[DFT (PBEsol)] HfC (P6_3/mmc, hexagonal), initially NiAs-type: bulk elastic modulus = 228 GPa; vs experiment: HfC (B1 NaCl, Fm-3m): bulk modulus 242 GPa (298 K)
[DFT-LDA] CdMn5S (P4/mmm, tetragonal) (remark: doubtful: it includes the strain energy of another functional's geometry): formation energy per atom = 0.12 eV per atom
[DFT (PBE)] CaMg2PBi (P3m1): computed bandgap = 0.66 eV
[DFT (PBEsol)] TaSn (P63/mmc) (remark: without LO-TO splitting): highest phonon wavenumber at q = 0 (without LO–TO splitting) = 236 cm⁻¹
[LDA+U] CdCl2-type MnCl2 (remark: not the ground state): conduction-band effective mass = 1.13 m_0
[GLLB-SC] TiAl2PbO6 (I-42m, tetragonal), external pressure of 15 GPa: computed smallest valence-to-conduction band gap at the same k-point = 1.723 eV
[DFT (PBEsol)] AlGa2LuS6 (R3, rhombohedral), +1.5% (0001) biaxial strain: conduction-band effective mass = 0.20 m_0
[r2SCAN meta-GGA] NiPdSi2 (Pmm2, orthorhombic), uniaxial strain ε = -0.75% along [001]: N(E) within ~0.4 eV of EF = 0.258 states/eV per atom
[MACE-MPA-0 (machine-learned potential)] RuNiIrAl2 (I4mm) (remark: doubtful: it relaxed to a cell whose proportions differ from the given one's by over 8%; without LO-TO splitting): highest phonon wavenumber at q = 0 (without LO–TO splitting) = 336 cm⁻¹
[GLLB-SC] Sn3SiO8 (Cmmm), +3% biaxial strain in the (100) plane, other dimensions held: computed smallest valence-to-conduction band gap at the same k-point = 2.362 eV
[r2SCAN meta-GGA] TiSnPb2O6 (P4/mmm, tetragonal): computed smallest valence-to-conduction band gap at the same k-point = 2.201 eV
[r2SCAN meta-GGA] fluorite-type ScH2 (Fm-3m): formation energy per atom = -0.76 eV per atom; vs experiment: formation enthalpy -200 kJ/mol, or -0.691 eV/atom
[AM05] Cu: bulk elastic modulus = 172 GPa; vs experiment: bulk modulus 140 GPa (fcc)
[WC] BN, sheet: computed bandgap = 4.66 eV
[PET-OMat-S (machine-learned potential)] CrNaSSe (R3m, rhombohedral): elastic stiffness coefficient c44 = 24.98 GPa, ν (Hill average) = 0.253, isotropic aggregate VP = 4.885 km s⁻¹, polycrystalline transverse sound velocity = 2.808 km s⁻¹, Debye temperature ΘD from the average sound velocity = 344.6 K
[DFT (PBE)] 4H-SiC, uniaxial strain ε = +3% along [0001]: computed bandgap = 2.02 eV; vs experiment: unstrained SiC (4H, P63mc): band gap 3.28 eV (300 K)
[DFT (PBE)] ordered Cs0.5K0.5Cl (R-3m, rhombohedral), +0.5% (0001) biaxial strain: strain energy = 0.013 meV/atom, average in-plane stress (tensile positive) = 0.099 GPa
[DFT (PBEsol)] CdLi2SiO4 (C2/m, monoclinic), -1.2% (001) biaxial strain: conduction-band effective mass = 0.45 m_0
[PBE+D3] In2STe2, sheet: N(E) within ~0.2 eV of EF = 0.308 states/eV per atom
[optB88-vdW] InAlN2 (Pna21) (remark: doubtful: it includes the strain energy of another functional's geometry): relative energy E_rel (reference: P-6m2 structure) = -397.6 meV/atom
[r2SCAN meta-GGA] CuPb2Tl2O6 (I4/mmm, tetragonal), at the lattice parameters of Tl2Ba2CuO6: N(E) within ~0.4 eV of EF = 0.073 states/eV per atom
[DFT (PBEsol)] Fe2Co3Ni3 (Pmmm), +1.5% biaxial strain in the (001) plane: unit-cell edge length a = 3.527 Å, b = 3.563 Å, cell parameter along the c axis = 6.791 Å, density = 9.040 g/cm^3, average distance from each atom to its closest neighbor = 2.443 Å, d_min(Fe–first shell) = 2.441 Å
[MS2] CuAl2-type CrSb2 (I4/mcm, tetragonal), non-spin-polarized (remark: doubtful: it includes the strain energy of another functional's geometry): total energy with respect to the ferromagnetically initialized calculation = 300.2 meV per Cr atom
[HSE06@PBE] MgCdZn2O4 (P3m1), P3m1 order with 30% unlike pairs: computed bandgap = 1.82 eV
[RPBE] ordered Si0.1Ge0.9 (Imm2, orthorhombic), -0.5% (100) biaxial strain: computed smallest valence-to-conduction band gap at the same k-point = 0.503 eV
[HSE06@PBE] SnAg3P7 (P2_1/m, monoclinic), +2% (001) biaxial strain (remark: doubtful: the k-points may have missed a band edge, or a crossing of bands): computed bandgap = 1.31 eV
[HSE06@PBE] ordered SnS0.5Se0.5, sheet: electron affinity (EA) = 3.12 eV
[PET-OMAD-S (machine-learned potential)] AuAl (P21/m): volume = 17.0 Å3/atom
[revPBE] NbFe6Ge6 (P6/mmm), spins ferromagnetic: N(E) within ~0.4 eV of EF = 0.803 states/eV per atom, spin polarization ratio near the Fermi energy = -24.12 %, largest local spin magnetic moment μ_spin = 2.119 Bohr magnetons; vs experiment: NbFe6Ge6 (P6/mmm): ordered moment 2.05 μB (for Fe, 2 K, powder neutron diffraction)
[DFT (PBE)] Pd5Cu2 (C2/m), +1.8% shear strain between [100] and [010]: average distance from each atom to its closest neighbor = 2.657 Å, d_min(Pd–first shell) = 2.629 Å, longest Pd bond length in the first coordination shell = 2.868 Å
[DFT-LDA] CuAg2Sn (Fm-3m, cubic), external pressure of 12 GPa (remark: doubtful): average Fermi velocity = 12.92 10⁵ m/s
[MACE-MPA-0 (machine-learned potential)] CoTi7Si8 (Pm, monoclinic) (remark: without LO-TO splitting): highest phonon wavenumber at q = 0 (without LO–TO splitting) = 408 cm⁻¹